DFT results

polar orthorhombic hafnium dioxide (space group Pca21, #29)
functional: BLYP
calculated widest gap near the Fermi level: 4.586 eV
calculated gap between filled and empty levels: 4.586 eV
measured: HfO2 (phase not stated): band gap 5.65 eV (indirect)

Ni2InBi (space group Pmn21), (100) surface, 4.0 Å film
functional: PBEsol
work function: 4.08 eV

marcasite iron disulphide (space group Pnnm, #58)
functional: SevenNet-l3i5 (machine-learned potential)
formation energy: -0.54 eV/atom
measured: formation enthalpy -169.4 kJ/mol (marcasite, 298 K)

Mo2 W1(010) surface (space group Fmmm, #69), 11.1 Å slab
functional: rev-vdW-DF2
remark: doubtful: it includes the strain energy of another functional's geometry
surface energy: 3.25 J/m2

Al2 As3 Ga2 P1 (space group P-4m2, #115), (001) biaxial strain ε_∥ = +0.5%, ordered-cell indexing
functional: PBEsol
lattice constant a: 3.994 Å
lattice constant c: 11.14 Å

Ga2 Li3(0001) surface (space group R-3m, #166), 9.2 Å slab
functional: r2SCAN
work function: 4.31 eV

Cd4 Pb1 S5(010) surface (space group C2/m, #12), 3.9 Å slab
functional: r2SCAN
electron affinity: 3.57 eV

Ga1 Sb1 Se2 Te1 (space group R3m, #160), two-dimensional crystal, 1 monolayer
functional: LDA
remark: doubtful
ionization energy: 4.67 eV

C3 Si2 Sn1 (space group P3m1, #156), C_Si[0] (site 2 of 2), 24-atom supercell, elemental reference states
functional: PW91
formation energy: 4.73 eV

hafnium nitride chloride (HfNCl) (space group Pmmn, #59)
functional: HSE03
calculated smallest direct gap: 3.031 eV
measured: HfNCl (R-3m): smallest direct gap 4.0 eV (powder, optical spectroscopy)

S1 Se1 W1 (space group P-3m1, #164), two-dimensional crystal, N = 3 layers
functional: LDA (VWN)
remark: doubtful: it includes the strain energy of another functional's geometry
cleavage energy: 0.22 J/m2

Al1 Ge1 Na1(100) surface (space group P4/nmm, #129), 6.3 Å slab
functional: r2SCAN
work function: 3.74 eV

Be1 Ca1 Ge2 Zn1(100) surface (space group P4/nmm, #129), 6.1 Å slab
functional: LDA
surface energy: 1.11 J/m2

magnesium telluride (MgTe) (space group P63mc, #186), (10-10) slab, 3.9 Å slab
functional: LAK
electron affinity: 2.65 eV

cuprous iodide-V, two-dimensional crystal, 1 monolayer
functional: PBE+D3(BJ)
remark: doubtful
hole mass (harmonic mean over directions): 0.695 m_e

1T'-molybdenum ditelluride, V_Mo[0] (site 1 of 2), 24-atom host supercell, Mo-rich regime
functional: r²SCAN+D3(BJ)
formation energy: 2.45 eV